Experimentally, Br3CdRb (Pnma) has a formation enthalpy of -727 kJ/mol, or -1.507 eV per atom (by solution calorimetry).
Q: What does r²SCAN+rVV10 give for tetragonal Br3CdRb (I4/mcm, No. 140)?
A: The ΔHf is -1.4 eV/atom.

Task: estimate the Boltzmann equation in PET-MAD, on a structure that the potential relaxed and DFT didn't result for PdZrSe2S2 (P-3m1) (temperature: 300).
Answer: ratio of coherences' conductivity κC to total lattice thermal conductivity at 300 K (Boltzmann equation, machine-learned force field) 0.0 %, four-phonon scattering rate normalized to the total rate for heat-carrying phonons at 300 K (BTE with MLP force constants) 6 % and cutoff MFP giving half of the total lattice thermal conductivity at 300 K by the BTE with a machine-learned force field 64.6 nm

Q: What does DFT (PBEsol) give for cubic Ir3Nb (Pm-3m, No. 221)?
A: The resistivity of a square wire of width 8 nm at 300 K is 22.3 μΩ-cm.

Task: estimate the r2SCAN meta-GGA result for tetragonal MgNa2S4Sn (I-42m, No. 121).
Answer: crystallographic density Dx 2.54 g/cc, decomposition energy (negative if stable) 66 meV/atom and cohesion energy 3.50 eV/atom

Task: estimate the r2SCAN meta-GGA result for tetragonal CaNa2RhSi (P4/nmm, No. 129).
Answer: solar absorptivity of a planar surface 35 %, localised surface plasmon Q factor (−ε1/ε2) for 633 nm light 0.83, reflectivity R(λ = 633 nm) 58 %, daylight transmittance at a film thickness of 10 nm 55 %, difference in %R between polarizations (λ = 633 nm) 19 points and intermediate-to-maximum principal plasma frequency ratio 1

As measured, O4RbTc (I41/a) has a volume of 18.70 Å³/atom (diffraction).
Task: estimate the r2SCAN meta-GGA result for scheelite-type O4RbTc.
Answer: mean atomic volume 19 Å3/atom

Q: What does r²SCAN+rVV10 give for cubic BiNaS2 (Fd-3m, No. 227)?
A: The mean atomic volume is 23 Å3/atom.

Q: What does r2SCAN meta-GGA give for cubic InPt2Sc (Fm-3m, No. 225)?
A: The solar absorptivity of a planar surface is 32 %, the localised surface plasmon Q factor (−ε1/ε2) for 633 nm light is 1.66, the reflectivity R(λ = 633 nm) is 73 %, the daylight transmittance at a film thickness of 10 nm is 58 %, the difference in %R between polarizations (λ = 633 nm) is 0 points and the intermediate-to-maximum principal plasma frequency ratio is 1.

Q: What does r2SCAN meta-GGA give for C15 Laves phase BaPd2 (Fd-3m)?
A: The crystallographic density Dx is 9.04 g/cc, the decomposition energy (negative if stable) is -73 meV/atom, the cohesion energy is 4.06 eV/atom and the DOS(EF) is 0.19 per eV per atom.

Task: estimate the r2SCAN meta-GGA result for trigonal C16Cs4Mg (P-3m1, No. 164).
Answer: spectral width of the transparent region above the lowest plasmon frequency 0.00 eV, width of the spectral range with hyperbolic behavior 0.00 eV, chroma √(a*² + b*²) 6, L* colour parameter 54, color coordinate a* 5 and b* component in CIE L*a*b* color space -4

Task: estimate the r2SCAN meta-GGA result for tetragonal CdN2Si (I-42d, No. 122).
Answer: ΔHf -0.7 eV/atom

Q: What does r2SCAN meta-GGA give for LuSBr (Pmmn)?
A: The ε_inf is 4.32.